First-principles data

With r²SCAN+SOC, we obtain for a neutral Pd vacancy in RhPd2In4 in I4/mmm (28-atom cell, from the pure elements) a ΔE_f of 0.88 eV.

Calculations on γ-nickel(II) orthosilicate with mBEEF yield a largest atomic spin magnetic moment of 1.671 Bohr magnetons. In experiments on Ni2SiO4 (Pnma), the ordered moment is 2.08 μB (for Ni, 2 K, neutron powder diffraction).

Calculations on Ba2UMnO6 in Fm-3m with PBEsol yield a largest atomic spin magnetic moment of 3.730 Bohr magnetons.

With optB88-vdW, we obtain for a neutral Al vacancy defect (next to 10 Al and 1 Co) in orthorhombic MnCoAl12 in Amm2 (28-atom supercell) an average DOS within approximately ±0.4 eV of the Fermi level of 0.309 states/eV per atom.

Calculations on tetragonal Y5P4S in I4/m with PBEsol yield an enthalpy of formation of -1.84 eV per atom.

With MACE-MPA-0 (machine-learned potential), we obtain for La3Zn2CdGa9 in F222 a bulk modulus B_0 of 67 GPa.

With PBEsol, we obtain for a Cd-for-Al substitution in cubic V6AlSn in Pm-3 (1 out of 4) an energy of substitution of 1.61 eV.

Calculations on orthorhombic Mg4BeZnS4Se2 in Amm2 with r2SCAN (remark: doubtful: it includes the strain energy of another functional's geometry) yield a mixing energy relative to Mg2ZnS2Se and Mg2BeS2Se in the I4mm structure of 1.142 meV/atom.

Calculations on a two-dimensional (2D) nanosheet of monoclinic Sn2WMo2S10 in Cm (2-layer-thick film) with HSE06+D3 yield a CBM depth below vacuum of 5.25 eV.

Calculations on the (001) surface of TiTaMo2 in Cmcm (9.0 Å film) with HSE06 (remark: doubtful: it includes the strain energy of another functional's geometry) yield a surface energy per unit area of 2.50 J m-2.

Calculations on a neutral Ga vacancy (site 2 of 2) in InGa3N2As2 in Cmm2 (32-atom cell) with HSE06 yield an average DOS within approximately ±0.4 eV of the Fermi level of 0.153 states/eV per atom.

With PBEsol, we obtain for monoclinic Mg2La8In in C2/m an enthalpy of formation of -0.11 eV per atom.

Calculations on a Ta-for-Cu substitution in trigonal Cu2Al3 in P-3m1 (1 out of 18) with r²SCAN+SOC yield an average DOS within approximately ±0.4 eV of the Fermi level of 0.260 states/eV per atom.

Calculations on tetragonal Pt6Cu3NiAl6 in I4mm with EAM (force field) (remark: doubtful: it relaxed to a cell whose proportions differ from the given one's by over 8%) yield a volume per atom of 14.3 Å3/atom.

With r2SCAN, we obtain for the (10-10) surface of Mn3Sn in P63/mmc (4.6 Å film) an average DOS within approximately ±0.2 eV of the Fermi level of 0.482 states/eV per atom, a near-E_F spin polarization of -2.49 % and a largest atomic spin magnetic moment of 3.964 Bohr magnetons.

With PBEsol, we obtain for KLi2LuSb2 in P-3m1 a wavenumber of the lowest-lying optical phonon at the Brillouin zone centre (negative if imaginary) of 76.17 cm-1.

Calculations on orthorhombic Na2CdBr2Cl2 in Cmmm with PBEsol yield a volume per atom of 26.3 Å3/atom.

Calculations on HfZrCl8 in P2 with LDA (remark: doubtful: it includes the strain energy of another functional's geometry) yield an enthalpy of formation of -2.03 eV per atom.

With HSE06, we obtain for orthorhombic HfZrNb3MoN6 in Amm2 a theoretical energy band gap of 0.00 eV.

Calculations on orthorhombic BaMnF4 (barium manganese fluoride) in Cmc21 with r²SCAN+rVV10 (remark: not the ground state; doubtful: it includes the strain energy of another functional's geometry) yield an enthalpy of formation of -3.58 eV per atom.

With r2SCAN, we obtain for the (1 1 0) facet of cubic Fr2TlRhF6 in Fm-3m (d_slab = 9.8 Å) a surface energy per unit area of 0.33 J m-2.

With r²SCAN+SOC, we obtain for a Pb-for-Mo substitution (next to 4 Nb and 4 Ta) in orthorhombic TaNb3Mo4 in Pmmm (1 out of 16) an average DOS within approximately ±0.4 eV of the Fermi level of 0.663 states/eV per atom.

With HSE06, we obtain for the (0 1 0) facet of orthorhombic TiMo3 in Cmmm (d_slab = 6.7 Å) an average DOS within approximately ±0.2 eV of the Fermi level of 0.995 states/eV per atom.

Calculations on a S-for-O substitution (2-fold site) in orthorhombic Al5N3O3 in Pmm2 (1 out of 12) with AM05 (remark: doubtful: it includes the strain energy of another functional's geometry) yield an energy of substitution of 3.19 eV.